DFT results

Experimentally, GaP (F-43m) has a shear modulus of 56 GPa (polycrystal, 298 K) and a Young's modulus of 139 GPa (polycrystal, 298 K). 2H-GaP was studied in MACE-MPA-0 (machine-learned potential), where its Voigt–Reuss–Hill shear modulus equals 42.13 GPa, its VRH Young's modulus equals 107.7 GPa, its elastic stiffness coefficient c11 equals 134.2 GPa, its elastic stiffness coefficient c12 equals 55.73 GPa, its elastic stiffness coefficient c13 equals 41.74 GPa and its elastic stiffness coefficient c33 equals 186.4 GPa.

In experiments on CdTe (F-43m), the shear modulus is 14.2 GPa and the Young's modulus is 35.9 GPa (ceramic, 298 K, hot pressed). Within optB88-vdW, wurtzite CdTe (space group P63mc) is found to have a Voigt–Reuss–Hill shear modulus of 12.12 GPa, a VRH Young's modulus of 32.81 GPa, an elastic stiffness coefficient c11 of 54.09 GPa, an elastic stiffness coefficient c12 of 30.95 GPa and an elastic stiffness coefficient c13 of 25.21 GPa.

Within DFT (PBE), ordered InP0.5Sb0.5 (space group P-4m2) is found to have a Voigt–Reuss–Hill shear modulus of 23.57 GPa, a VRH Young's modulus of 60.38 GPa, an elastic stiffness coefficient c11 of 82.01 GPa, an elastic stiffness coefficient c12 of 20.64 GPa, an elastic stiffness coefficient c13 of 34.85 GPa and an elastic stiffness coefficient c33 of 68.34 GPa.

W3NbC4 (space group P4/mmm) was studied in MACE-MPA-0 (machine-learned potential), where its Voigt–Reuss–Hill shear modulus equals 47.81 GPa, its VRH Young's modulus equals 136.4 GPa, its elastic stiffness coefficient c11 equals 560.6 GPa, its elastic stiffness coefficient c12 equals 361.5 GPa, its elastic stiffness coefficient c13 equals 182.7 GPa and its elastic stiffness coefficient c33 equals 352.3 GPa.

Within CHGNet 0.3.0 (machine-learned potential), CdNiO2 (space group R-3m) is found to have a Voigt–Reuss–Hill shear modulus of 21.27 GPa, a VRH Young's modulus of 60.18 GPa, an elastic stiffness coefficient c11 of 150.2 GPa, an elastic stiffness coefficient c12 of 115.3 GPa, an elastic stiffness coefficient c13 of 88.25 GPa and an elastic stiffness coefficient c33 of 174.7 GPa.

Ca3Fe2O6 (space group I4/mmm) was studied in PET-OMat-S (machine-learned potential), where its Voigt–Reuss–Hill shear modulus equals 52.41 GPa, its VRH Young's modulus equals 136.9 GPa, its elastic stiffness coefficient c11 equals 178.6 GPa, its elastic stiffness coefficient c12 equals 128.4 GPa, its elastic stiffness coefficient c13 equals 63.17 GPa and its elastic stiffness coefficient c33 equals 199.2 GPa.

Mn2CoO3 (space group P-3m1) was studied in SevenNet-l3i5 (machine-learned potential), where its Voigt–Reuss–Hill shear modulus equals 55.23 GPa, its VRH Young's modulus equals 146.4 GPa, its elastic stiffness coefficient c11 equals 208.6 GPa, its elastic stiffness coefficient c12 equals 100.8 GPa, its elastic stiffness coefficient c13 equals 101.6 GPa and its elastic stiffness coefficient c33 equals 236.7 GPa.

Within SevenNet-l3i5 (machine-learned potential), PbNbO3 (space group Pm-3m) is found to have a Voigt–Reuss–Hill shear modulus of 61.86 GPa, a VRH Young's modulus of 165.0 GPa, an elastic stiffness coefficient c11 of 302.4 GPa, an elastic stiffness coefficient c12 of 96.93 GPa, an elastic stiffness coefficient c44 of 43.50 GPa and a polycrystalline Poisson's ratio ν (Hill average) of 0.334.

NaSbSe2 (space group R-3m) was studied in DFT (PBEsol), where its Voigt–Reuss–Hill shear modulus equals 23.05 GPa, its VRH Young's modulus equals 57.83 GPa, its elastic stiffness coefficient c11 equals 81.53 GPa, its elastic stiffness coefficient c12 equals 23.39 GPa and its elastic stiffness coefficient c13 equals 24.24 GPa.

Ta4CN (space group P-3) was studied in PET-MAD-S 1.6 (machine-learned potential), where its Voigt–Reuss–Hill shear modulus equals 128.8 GPa, its VRH Young's modulus equals 330.1 GPa, its energy difference ΔE with respect to the P312 ordered configuration equals -11.91 meV/atom, its polycrystalline Poisson's ratio ν (Hill average) equals 0.281, its longitudinal sound speed in the polycrystalline material equals 5.255 km s⁻¹ and its aggregate shear-wave velocity VS equals 2.899 km s⁻¹.

W2GeSiO8 (space group Cmm2) was studied in PET-OMat-S (machine-learned potential), where its Voigt–Reuss–Hill shear modulus equals 109.7 GPa, its VRH Young's modulus equals 283.0 GPa, its polycrystalline Poisson's ratio ν (Hill average) equals 0.289, its longitudinal sound speed in the polycrystalline material equals 6.880 km s⁻¹, its aggregate shear-wave velocity VS equals 3.745 km s⁻¹ and its Debye temperature from elastic constants equals 567.1 K.

cubic perovskite AlBiO3 (space group Pm-3m) was studied in MACE-MPA-0 (machine-learned potential), where its Voigt–Reuss–Hill shear modulus equals 103.1 GPa, its VRH Young's modulus equals 262.8 GPa, its elastic stiffness coefficient c11 equals 298.1 GPa, its elastic stiffness coefficient c12 equals 143.1 GPa, its elastic stiffness coefficient c44 equals 124.7 GPa and its polycrystalline Poisson's ratio ν (Hill average) equals 0.275.

Measurements on GaSb (F-43m) find a shear modulus of 34 GPa (polycrystal, 298 K), a Young's modulus of 76 GPa (cubic, 298 K), a C11 of 88.34 GPa (single crystal, 300 K), a C12 of 40.4 GPa (cubic, 298 K) and a C44 of 43.3 GPa (zincblende, single crystal). GaSb was studied in r2SCAN meta-GGA, where its Voigt–Reuss–Hill shear modulus equals 31.86 GPa, its VRH Young's modulus equals 79.46 GPa, its elastic stiffness coefficient c11 equals 83.64 GPa, its elastic stiffness coefficient c12 equals 36.72 GPa and its elastic stiffness coefficient c44 equals 39.11 GPa.

Within DFT (PBE), NiHfO3 (space group R-3) is found to have a Voigt–Reuss–Hill shear modulus of 65.19 GPa, a VRH Young's modulus of 172.2 GPa, an elastic stiffness coefficient c11 of 272.4 GPa, an elastic stiffness coefficient c12 of 156.0 GPa, an elastic stiffness coefficient c13 of 97.71 GPa and an elastic stiffness coefficient c33 of 218.9 GPa.

Within PET-OMat-S (machine-learned potential), Sc3BSn (space group Pm-3m) (on the lattice of Sc3BPb) is found to have a Voigt–Reuss–Hill shear modulus of 66.92 GPa, a VRH Young's modulus of 157.2 GPa, an elastic stiffness coefficient c11 of 187.0 GPa, an elastic stiffness coefficient c12 of 27.41 GPa, an elastic stiffness coefficient c44 of 59.50 GPa and a polycrystalline Poisson's ratio ν (Hill average) of 0.175.

Within PET-OMat-S (machine-learned potential), TiNb2N3 (space group P4/mmm) is found to have a Voigt–Reuss–Hill shear modulus of 102.1 GPa, a VRH Young's modulus of 272.6 GPa, an elastic stiffness coefficient c11 of 421.1 GPa, an elastic stiffness coefficient c12 of 273.1 GPa, an elastic stiffness coefficient c13 of 140.4 GPa and an elastic stiffness coefficient c33 of 523.0 GPa.

Within PET-MAD-S 1.6 (machine-learned potential), Ga2Al2NP3 (space group Pm) is found to have a Voigt–Reuss–Hill shear modulus of 62.10 GPa, a VRH Young's modulus of 154.2 GPa, a Γ-point frequency of the computational cell's topmost phonon branch of 593.2 cm⁻¹, an energy difference ΔE with respect to the C2 ordered configuration of 0.336 meV/atom, a polycrystalline Poisson's ratio ν (Hill average) of 0.242 and an empirical-model Hv of 9.377 GPa.

Within MACE-MPA-0 (machine-learned potential), AgAuGa2O4 (space group P-6m2) is found to have a Voigt–Reuss–Hill shear modulus of 52.06 GPa, a VRH Young's modulus of 138.4 GPa, an elastic stiffness coefficient c11 of 199.0 GPa, an elastic stiffness coefficient c12 of 80.15 GPa, an elastic stiffness coefficient c13 of 81.68 GPa and an elastic stiffness coefficient c33 of 378.7 GPa.

Fe6CoPt (space group P4/mmm) was studied in SevenNet-l3i5 (machine-learned potential), where its Voigt–Reuss–Hill shear modulus equals 57.82 GPa, its VRH Young's modulus equals 160.7 GPa, its elastic stiffness coefficient c11 equals 338.5 GPa, its elastic stiffness coefficient c12 equals 181.5 GPa, its elastic stiffness coefficient c13 equals 217.1 GPa and its elastic stiffness coefficient c33 equals 275.7 GPa.

Within PET-OMAD-S (machine-learned potential), In4AlPAs4 (space group I4mm) is found to have a Voigt–Reuss–Hill shear modulus of 28.61 GPa, a VRH Young's modulus of 74.97 GPa, an elastic stiffness coefficient c11 of 107.8 GPa, an elastic stiffness coefficient c12 of 74.48 GPa, an elastic stiffness coefficient c13 of 29.53 GPa and an elastic stiffness coefficient c33 of 115.4 GPa.

Cd2WC2 (space group Imm2) was studied in MACE-MPA-0 (machine-learned potential) (remark: doubtful: it relaxed to a cell whose proportions differ from the given one's by over 8%), where its Voigt–Reuss–Hill shear modulus equals 19.23 GPa, its VRH Young's modulus equals 51.14 GPa, its polycrystalline Poisson's ratio ν (Hill average) equals 0.330, its longitudinal sound speed in the polycrystalline material equals 3.122 km s⁻¹, its aggregate shear-wave velocity VS equals 1.573 km s⁻¹ and its Debye temperature from elastic constants equals 198.6 K.

In experiments on AlN (P63mc), the shear modulus is 137 GPa (ceramic, 298 K). In experiments on AlN (hexagonal, P63mc), the Young's modulus is 308 GPa (ceramic). In experiments on AlN (wurtzite, P63mc), the Poisson's ratio is 0.239. Within PET-OMat-S+D3(BJ) (machine-learned potential), AlN (space group Fm-3m) is found to have a Voigt–Reuss–Hill shear modulus of 213.2 GPa, a VRH Young's modulus of 490.7 GPa, an elastic stiffness coefficient c11 of 422.3 GPa, an elastic stiffness coefficient c12 of 140.3 GPa, an elastic stiffness coefficient c44 of 281.2 GPa and a polycrystalline Poisson's ratio ν (Hill average) of 0.151.

HfNbAlC (space group P-6m2) (P-6m2 order with 33% unlike pairs) was studied in MACE-MPA-0 (machine-learned potential), where its Voigt–Reuss–Hill shear modulus equals 89.32 GPa, its VRH Young's modulus equals 223.5 GPa, its Γ-point frequency of the computational cell's topmost phonon branch equals 510.4 cm⁻¹ and its energy difference ΔE with respect to the P-3m1 ordered configuration equals 19.48 meV/atom.

Within DFT (PBEsol), SnAlS2F (space group P4/mmm) is found to have a Voigt–Reuss–Hill shear modulus of 60.04 GPa, a VRH Young's modulus of 148.7 GPa, an elastic stiffness coefficient c11 of 172.0 GPa, an elastic stiffness coefficient c12 of 66.94 GPa, an elastic stiffness coefficient c13 of 40.81 GPa and an elastic stiffness coefficient c33 of 212.8 GPa.